We ran r2SCAN meta-GGA on hexagonal potassium iodide (KI) in P63/mmc, hexagonal (remark: without LO-TO splitting) and found that its top optical phonon is 112 cm⁻¹. Experimentally, KI (Fm-3m) has a highest zone-centre phonon of 101 cm⁻¹ (film, far-infrared transmission). We ran GGA-PBEsol on tetragonal intermetallic Pd2HgZn in P4/mmm, tetragonal and found that its energy of formation is -0.42 eV per atom. We ran r²SCAN, of the electrons alone, at long wavelengths on beta-NaFeO2-type ZnGeN2 and found that its refractive index is 2.350 and its birefringence is 0.031. In the lab, ZnGeN2 (Pna21) shows a refractive index of 2.34 (film, at 632.8 nm, in the basal plane, TM guided mode, assumed to be n_y). When monoclinic Rb2CN2 in C2/m, monoclinic is calculated with r²SCAN+rVV10, the density is 3.48 g/cm³, the energy above competing phases is -308 meV/atom and the cohesive energy is 4.40 eV/atom. We ran HSE06 hybrid DFT on trigonal Zn2GaSbSe2 in P3m1, trigonal and found that its theoretical band gap is 0.84 eV. We ran r²SCAN+rVV10 on tetragonal magnesium gold tin selenide (MgAu2SnSe4) in I-4, tetragonal and found that its energy of formation is -0.40 eV per atom. When LiOH in P4/nmm is calculated with DD-r²SCANH, the excess of the least direct gap over the band gap by DD-r2SCANH is 0.00 eV. We ran r2SCAN meta-GGA on orthorhombic potassium barium bismuth oxide (KBa3Bi4O12) in Pmm2, orthorhombic and found that its least plasma energy over polarisations is 3.56 eV, its share of sunlight that a flat surface absorbs is 54 %, its plasmonic quality −ε1/ε2 at 633 nm is 0.00, its reflectance at 633 nm is 2 %, its transmittance of daylight through a film 10 nm thick is 89 % and its contrast of the reflectance between polarisations at 633 nm is 0 points. When monoclinic LaCBr in C2/m, monoclinic is calculated with r²SCAN+rVV10, the volume is 25.2 Å³ per atom. We ran r2SCAN meta-GGA on rutile GeO2 in P42/mnm, tetragonal and found that its net moment is 0.00 μB per atom. We ran GGA-PBEsol on rhombohedral Ca3TeO6 in R3, rhombohedral and found that its net moment is 0.00 μB per atom. We ran r²SCAN+D3 on PbCl2-type BaBrCl in Pnma, orthorhombic and found that its density is 4.51 g/cm³ and its energy above competing phases is -20 meV/atom. As measured, BaBrCl (Pnma) has a density of 4.5 g/cm³ (Eu-doped). When rhombohedral Na2Sb(AsF6)F6 in R-3, rhombohedral is calculated with r2SCAN meta-GGA, the energy of formation is -2.66 eV per atom. When monoclinic calcium niobium oxide (Ca2Nb2O7) in Cc, monoclinic is calculated with r2SCAN meta-GGA (remark: without LO-TO splitting), the top optical phonon is 912 cm⁻¹. We ran perturbation theory (r²SCAN) on monoclinic KSbS2 in C2/c, monoclinic (temperature: 300, bands: hse06, carriers: holes, doping: 19) and found that its electronic permittivity, as AMSET was given it is 5.1. When orthorhombic Cs2LiPS4 in Cmc21, orthorhombic is calculated with r2SCAN meta-GGA, the energy of formation is -1.18 eV per atom. When PtSn3SiO4 in R3m is calculated with HSE06 hybrid DFT, the theoretical least direct gap is 0.87 eV. When rhombohedral sodium gold fluoride (NaAuF2) in R-3m, rhombohedral is calculated with HSE06 hybrid DFT, the theoretical least direct gap is 4.21 eV. We ran r²SCAN, with polar phonons by Feynman's polaron on orthorhombic rubidium lithium oxide (RbLiO) in Pnma, orthorhombic and found that its mass of the electrons' large polaron is 0.840 mₑ. When zinc-blende InP in F-43m is calculated with derived from G0W0 from r²SCAN, the theoretical band gap by G0W0 is 1.45 eV. In the lab, it shows a band gap of 1.35 eV (300 K). When rhombohedral rubidium sodium titanium sulfide (RbNa3TiS4) in R3m, rhombohedral is calculated with an optimally tuned hybrid (PBE-based, with a spin-orbit correction), the theoretical excess of the least direct gap over the band gap, by the optimally tuned hybrid is 0.08 eV. We ran r²SCAN+rVV10 on trigonal Ba2AsCl in P3m1, trigonal and found that its net moment is 0.00 μB per atom. When rhombohedral La2CF in R-3m, rhombohedral is calculated with GGA-PBEsol, the resistivity at 300 K is 27.4 μΩ cm. When tetragonal NaBa(N3)2F in I4/mcm, tetragonal is calculated with r²SCAN+rVV10, the volume is 15.9 Å³ per atom.